DFT results

formula & space group & system & functional & average volume per atom [A^3/atom] & experiment \\
\hline
tetragonal SrPbTi2O6 & I4mm & - & MACE-MPA-0 (machine-learned potential) & 13 & - \\
tetragonal PbCaSn2O6 & P4/mmm & - & PBE & 14 & - \\
orthorhombic HfNbN2 & Pmmn & - & PBE & 11 & - \\
trigonal InAlPAs & P3m1 & - & PBEsol & 24 & - \\
Mg2PCl & P-6m2 & - & PBE+D4 & 23 & - \\
cubic BaCaTi2O6 & Fm-3m & under biaxial strain of +1.2% in the (001) plane & rigid-ion Morse (force field) & 12 & - \\
eta2-AlCu & C2/m & - & LDA & 13 & volume 14.03 Å³/atom (diffraction) \\
trigonal ordered Ta0.5Nb0.5P & P3m1 & - & LDA & 18 & - \\
rhombohedral SnLa2TiO6 & R-3 & - & SevenNet-l3i5 (machine-learned potential) & 15 & - \\
tetragonal perovskite SrZrO3 & - & - & PBEsol & 14 & SrZrO3 (Pnma): volume 13.79 Å³/atom (diffraction) \\
orthorhombic VSnS4 & Cmmm & at 2 gigapascals & PBEsol & 20 & - \\
trigonal ordered HfS0.5Se1.5 & P3m1 & under biaxial strain of -2% in the (0001) plane & r2SCAN+rVV10 & 24 & - \\
cubic ThSi & Pm-3m & - & MACE-MPA-0 (machine-learned potential) & 24 & ThSi (Pnma): volume 24.08 Å³/atom (diffraction) \\
tetragonal K2TaNbO6 & P4mm & under biaxial strain of -1% in the (001) plane & SevenNet-l3i5 (machine-learned potential) & 13 & - \\
hexagonal HfMoCN & P-6 & at 12 gigapascals & r2SCAN & 11 & - \\
SnGe & P63/mmc & at 4.5 GPa & PET-OMat-S (machine-learned potential) & 23 & - \\
trigonal Hf3Zr2S3Se7 & P3m1 & under biaxial strain of -0.75% in the (0001) plane & r2SCAN+D3(BJ) & 24 & - \\
trigonal In3Te2S & P-3m1 & - & r2SCAN & 28 & - \\
tetragonal YNbO4 & P-4m2 & - & PBEsol & 11 & YNbO4 (C2/c): volume 12.22 Å³/atom (diffraction) \\
orthorhombic LaAsTe & Pnma & under biaxial strain of +1.2% in the (001) plane & PET-OMat-S (machine-learned potential) & 29 & unstrained LaAsTe (Pnma): volume 28.05 Å³/atom (153 K, diffraction) \\
orthorhombic In3Na5O4 & Cmmm & at 5 gigapascals & SevenNet-l3i5 (machine-learned potential) & 16 & - \\
orthorhombic TlNbO3 & Pbcm & - & SevenNet-l3i5 (machine-learned potential) & 20 & - \\
orthorhombic TaWMo2P4 & Pmm2 & - & PET-OMat-S (machine-learned potential) & 15 & - \\
rhombohedral CaLa2SnO6 & R-3 & - & SevenNet-l3i5 (machine-learned potential) & 15 & - \\